Simulation summary

Crystal, Symmetry, Case, Functional, Remark, Computed E_gap [eV], experimental value
tetragonal SnGe₂C₄Si, I-42m, -, TM, -, 1.35, -
epsilon-InSe, P-6m2, +2.4% uniaxial strain along [11-20], rev-vdW-DF2, -, 0.00, "unstrained InSe (P-6m2): band gap 1.31 eV (4 K, near-band-edge photoluminescence peak)"
B2 PtTi, -, -, HSE06, -, 0.00, -
α-NbO₂, -, +0.5% biaxial strain in the (001) plane, DSH, -, 1.51, unstrained NbO2 (I41/a): band gap 0.88 eV
orthorhombic InLaOSe₂, Aem2, -, HSE06, -, 1.69, -
monoclinic MnPdCo₄, Cm, -, HSE06, -, 0.00, -
As2SSe2, R-3m, -, LDA, doubtful: the gap is so narrow that the bands may be crossed or inverted, 0.09, "As2SSe2 (amorphous): optical gap 1.62 eV (298 K, glass; edge at 15% transmission, 0.178 cm thick (absorption about 8 cm-1), optical transmission)"
tetragonal Ni₂YbAs₂, I4/mmm, +2% biaxial strain in the (100) plane, HSE06, -, 0.00, -
orthorhombic Nb₃ZrSi₂, Fmm2, +1% biaxial strain in the (010) plane, PBEsol, -, 0.00, -
tetragonal Al₈Ir, I4/mmm, -1.5% biaxial strain in the (110) plane, HISS, -, 0.00, -
monoclinic GaSnSiN₃, Cc, -, LDA, -, 1.85, -
rhombohedral NbBiSn₂O₆, R3, -, PBEsol+U+SOC, -, 1.68, -
Zn2TiO4, P4322, +1.5% biaxial strain in the (001) plane, HSE06, -, 4.28, "unstrained Zn2TiO4 (cubic inverse spinel, Fd-3m): optical gap 3.44 eV (direct Tauc plot, phase assigned within multiphase powder, diffuse reflectance Tauc plot)"
Pd4Co4Si3Ge, I4mm, on the lattice of Pd4Pt4Si3Ge, HSE06, -, 0.00, -
trigonal CuRbGeF₆, P312, -, PBE0, -, 3.85, -
C7H9N, C2/c, at 6 GPa, PBEsol+D3(BJ), -, 2.96, -